According to PET-MAD-S 1.6 (machine-learned potential), monoclinic SnGeSi$_{6}$C$_{8}$ (space group Cm) has a ΔH$_{f}$ of -0.05 eV per atom.
At the HSE06@PBE level, a (100)-oriented surface of tetragonal Ag$_{2}$InAlSe$_{4}$ (space group I$\bar{4}$) (film thickness 9.0 Å) shows a calculated smallest valence-to-conduction band gap at the same k-point of 1.644 eV.
According to PBE, B$_{\mathrm{Ge}}$ in cubic Sn$_{4}$GeC$_{3}$ (space group P$\bar{4}$3m) (1 of 4 replaced) has a unit-cell parameter a of 5.311 angstrom, an average distance from the dopant site to its 4 nearest neighbors of 2.219 angstrom and a volume change per atom of -3.388 %.
At the PBE level, the (11-20) surface of TiSiC2 (space group P3m1) (6.4 Å film) shows an ionization potential of 4.51 eV.
At the BLYP level, a (100)-oriented surface of ε-Au$_{3}$In (film thickness 9.4 Å) shows a density of states within about 0.2 eV of the Fermi energy of 0.418 states/eV per atom.
According to LDA, a (110)-oriented surface of chalcopyrite CuGaSe$_{2}$ (space group I$\bar{4}$2d) (film thickness 5.9 Å) has a surface energy of 0.51 J/m2.
According to HSE06@PBE, a (001)-oriented surface of α-cristobalite GeO$_{2}$ (film thickness 9.1 Å) has a calculated smallest valence-to-conduction band gap at the same k-point of 3.869 eV. Measurements on bulk GeO2 (rutile, P42/mnm) find a band gap of 4.68 eV (10 K, optical absorption).
At the PBEsol+D3(BJ) level, a (11$\bar{2}$0)-oriented surface of rhombohedral Al$_{2}$PAs (space group R3m) (film thickness 9.9 Å) (remark: doubtful: it includes the strain energy of another functional's geometry) shows a surface energy of 1.15 J/m2.
At the PBEsol level, a (010)-oriented surface of orthorhombic PdNiGe$_{2}$ (space group Pmn2$_{1}$) (film thickness 5.6 Å) shows a calculated electronic band gap of 0.00 eV.
At the PET-OMAD-S (machine-learned potential) level, cubic Si$_{4}$Sn$_{3}$Ge (space group P$\bar{4}$3m) shows a G$_{H}$ of 32.07 GPa, a Young's modulus E in the Hill approximation of 81.97 GPa, a largest normal-mode wavenumber at the simulation cell's Brillouin-zone center of 357.4 cm⁻¹, a mixing enthalpy with respect to F$\bar{4}$3m SiSn and F$\bar{4}$3m SiGe of 18.95 meV per atom, a Voigt-Reuss-Hill Poisson ratio ν$_{VRH}$ of 0.278 and a Vickers hardness (empirical model) of 4.843 GPa.
At the r2SCAN level, a (100)-oriented surface of monoclinic ZrO$_{2}$ (film thickness 10.1 Å) shows a surface energy of 1.72 J/m2. Experimentally, ZrO2 (monoclinic, P21/c) has a mean surface energy of 3.4 J/m² (surface enthalpy, anhydrous surface, averaged over facets, calorimetry on nanoparticles).
At the PBE+D4 level, a (11$\bar{2}$0)-oriented surface of rhombohedral LiAlS$_{2}$ (space group R3m) (film thickness 3.8 Å) (remark: doubtful: it includes the strain energy of another functional's geometry) shows a surface energy of 0.28 J/m2.
According to PBE+D3(BJ), monoclinic TiVS$_{4}$ (space group P2/m) has an average interlayer distance d of 5.538 angstrom.
At the GFN1-xTB (tight binding) level, CuPt-ordered InAlP$_{2}$ shows a mean atomic volume of 23.8 Å3/atom.
At the AM05 level, an isolated sheet of WSSe (remark: doubtful) shows an EA of 4.07 eV.
At the PBE level, a (110)-oriented surface of cubic Ba$_{2}$YTaO$_{6}$ (space group Fm$\bar{3}$m) (film thickness 9.0 Å) shows a surface energy of 1.25 J/m2.
At the LDA level, a (010)-oriented surface of orthorhombic PdS$_{2}$ (space group Pbca) (film thickness 8.4 Å) shows a nearest-neighbor distance averaged over all atoms of 2.137 angstrom, a film thickness t from the outermost nuclear positions of 7.046 angstrom and a min. internuclear distance of 2.028 angstrom.
At the PBE level, cubic Hf$_{4}$Ni$_{4}$SiGe$_{3}$ (space group P$\bar{4}$3m) shows a density ρ of 9.964 g/cm^3, a nearest-neighbor distance averaged over all atoms of 2.519 angstrom, a unit-cell parameter a of 5.839 angstrom, a mean separation ⟨d⟩ between silicon and its 4 closest neighbors of 2.498 angstrom and a mean separation ⟨d⟩ between germanium and its 4 closest neighbors of 2.539 angstrom.
According to LDA, rhombohedral GeSb$_{2}$SeTe$_{3}$ (space group R3m) has a lowest optical phonon frequency at Γ (imaginary shown as negative) of 42.86 cm⁻¹.
According to PBE+D3(BJ), a sheet of NbSSe (space group P-3m1) (2 layers) has a density of states within about 0.2 eV of the Fermi energy of 0.869 states/eV per atom.
At the PBE level, a sheet of Fe2PCl (space group P4mm) (1 layer) shows a density of states within about 0.2 eV of the Fermi energy of 0.633 states/eV per atom, a spin polarization near the Fermi level of -6.62 % and a maximum spin magnetic moment on a single atom of 2.173 μB.
According to PW91, a (100)-oriented surface of orthorhombic AgCuAu$_{2}$Sn$_{2}$ (space group Immm) (film thickness 6.1 Å) has a density of states within about 0.2 eV of the Fermi energy of 0.313 states/eV per atom.
At the PET-MAD-S 1.6 (machine-learned potential) level, Y6Tl2SiC (space group Fm-3m) shows a bulk elastic modulus of 69 GPa.
At the LDA level, a slab model of the (001) surface of Na$_{2}$CuInP$_{2}$ (approximately 7 Å thick, with Hg on the outermost Na sites) shows a density of states within about 0.2 eV of the Fermi energy of 0.500 states/eV per atom.